Simulation summary

| Formula | Symmetry | System | expt. | Theory | Remark | Result |
|---|---|---|---|---|---|---|
| tetragonal barium titanium oxide | P4mm, No. 99 | - | smallest direct gap 3.05 eV (tetragonal, single crystal, 298 K, from k^2 extrapolation, optical absorption edge) | GW (G0W0 from LDA) | - | computed minimum direct energy gap 3.812 eV |
| In5PAs4 | I-4m2, No. 119 | -1.5% [110] uniaxial strain | - | DFT (PBEsol) | - | mean atomic volume 27.5 Å³ per atom |
| cubic SrVO3 | - | +1% biaxial strain parallel to (111) | unstrained SrVO3 (Pm-3m): volume 11.32 Å³/atom (diffraction) | SevenNet-0 (machine-learned potential) | - | mean atomic volume 12.1 Å³ per atom |
| MgCd2ZnSe4 (magnesium cadmium zinc selenide) | R3m, No. 160 | - | - | DFT (r2SCAN) | - | E_form -0.94 eV atom⁻¹ |
| Cd2SeTe | P3m1, No. 156 | - | - | DFT (PBE) | - | lowest zone-centre optic mode frequency (negative when imaginary) 30.81 cm^-1 |
| MgCdCu4Si2Se8 | Pm, No. 6 | +1% biaxial strain parallel to (001) | - | CHGNet 0.3.0 (machine-learned potential) | - | energy difference ΔE with respect to the unstrained lattice 0.544 meV per atom; ⟨σ∥⟩ (tension positive) 0.338 GPa |
| HfZr2CN2 | Imm2 | - | - | SevenNet-0 (machine-learned potential) | - | mean atomic volume 12.4 Å³ per atom |
| HfSSe | - | two-dimensional crystal | - | HSE06@PBE | - | computed minimum direct energy gap 2.584 eV |
| Sn2CGe | R3m, No. 160 | +2.25% biaxial strain parallel to (0001) | - | DFT (PBE) | - | density of states within about 0.2 eV of the Fermi energy 0.164 states/eV per atom; mean magnitude of the group velocity on the Fermi surface 4.152 10⁵ m/s |
| SnGeSi2O8 | Pmmm | +0.5% uniaxial strain along [010] | - | MACE-MPA-0 (machine-learned potential) | - | mean atomic volume 9.6 Å³ per atom |
| Pd-Co-Ni compound Pd2CoNi | P-6m2, No. 187 | - | - | DFT (PBEsol) | - | mean atomic volume 12.7 Å³ per atom |
| K2TaBiO6 (potassium tantalum bismuth oxide) | P4/mmm, No. 123 | - | - | DFT (r2SCAN) | doubtful: it includes the strain energy of another functional's geometry | E_form -2.07 eV atom⁻¹ |
| Pd2TeSe3 | P21 | +1.6% biaxial strain in the (010) plane | - | MACE-MPA-0 (machine-learned potential) | - | mean atomic volume 22.0 Å³ per atom |
| GaAl2N3 (gallium aluminum nitride) | Cm, No. 8 | +3% [100] uniaxial strain | - | PET-MAD-S 1.6 (machine-learned potential) | - | mean atomic volume 10.9 Å³ per atom |
| LiFeC2O6 | R32, No. 155 | +0.75% [0001] uniaxial strain | - | PBE+U | - | computed E_gap 1.61 eV |
| niobia | Pmmn, No. 59 | -1.2% biaxial strain parallel to (001) | - | DFT (PBE) | - | maximum first-shell bond length around oxygen 2.203 Å; relative change in the (001) interplanar spacing 0.898 % |
| CdHgSeTe | P3m1, No. 156 | - | - | DFT (PBEsol) | doubtful: it includes the strain energy of another functional's geometry | E_form -0.29 eV atom⁻¹ |
| Ta6CN2 | P312, No. 149 | -1.2% [0001] uniaxial strain | - | LAK | - | density of states within about 0.2 eV of the Fermi energy 0.264 states/eV per atom |
| Co2NiCu2 | R3m | -1.5% biaxial strain in the (0001) plane, other dimensions held | - | DFT (PBEsol) | - | net magnetic moment μ 0.70 Bohr magnetons per atom |
| Ca-In compound Ca3In2 | P4/mbm, No. 127 | - | - | DFT (PBE) | - | mass density 3.623 g/cc; mean nearest-neighbour distance 3.271 Å; lattice parameter along the a axis 8.902 Å; cell parameter along the c axis 4.046 Å; average In-site bond length (9 nearest neighbors) 3.347 Å |
| AlGa3B4N4P4 | P-6m2 | +3% biaxial strain in the (0001) plane | - | PBE+D3(BJ) | - | mean atomic volume 15.5 Å³ per atom |
| TiSiC2 | P-4m2, No. 115 | - | - | DFT (PBEsol) | without LO-TO splitting | top zone-centre optical mode 760 cm^-1 |
| Ti2NbVN4 (titanium niobium vanadium nitride) | C2/m, No. 12 | +1.2% biaxial strain parallel to (001) | - | GFN1-xTB (tight binding) | - | energy difference ΔE with respect to the unstrained lattice 3.908 meV per atom; ⟨σ∥⟩ (tension positive) 5.227 GPa |
| ilmenite CdSnO3 | R-3 | +1% biaxial strain in the (10-10) plane | - | DFT (PBEsol) | - | energy difference ΔE with respect to the unstrained lattice 1.435 meV per atom; ⟨σ∥⟩ (tension positive) 1.968 GPa |
| Mg3Hg3Zn2Se8 (magnesium mercury zinc selenide) | Cmm2, No. 35 | - | - | DFT (r2SCAN) | without LO-TO splitting | top zone-centre optical mode 307 cm^-1 |
| AuCu3Sn4 | C2 | - | - | PET-MAD-S 1.6 (machine-learned potential) | - | lowest zone-centre optic mode frequency (negative when imaginary) 48.74 cm^-1 |
| inverse perovskite Sc3AlC | - | - | - | DFT-LDA | - | E_form -0.63 eV atom⁻¹ |
| ZnAl2SnO6 | P-3m1 | - | - | MACE-MPA-0+D3(BJ) (machine-learned potential) | - | mean atomic volume 11.2 Å³ per atom |
| W3MoSi8 (tungsten molybdenum silicide) | C2/m, No. 12 | +1.5% biaxial strain parallel to (001) | - | DFT (PBEsol) | - | lattice parameter along the a axis 12.57 Å; unit-cell parameter b 3.249 Å; cell parameter along the c axis 8.416 Å; mass density 8.819 g/cc; mean nearest-neighbour distance 2.596 Å; minimum distance from Mo to its nearest neighbors 2.610 Å |
| Si6Ge5Sn | P3m1, No. 156 | -1% [0001] uniaxial strain | - | rev-vdW-DF2 | - | density of states within about 0.4 eV of the Fermi energy 0.067 states/eV per atom |
| HfSi2C3 | P3m1, No. 156 | - | - | DFT-LDA | - | hole effective mass (harmonic mean over directions) 0.271 m0 |
| Cu15Al4 | P4/mmm | +4.5% biaxial strain in the (001) plane | - | PBE+D3(BJ) | - | density of states within about 0.4 eV of the Fermi energy 0.302 states/eV per atom |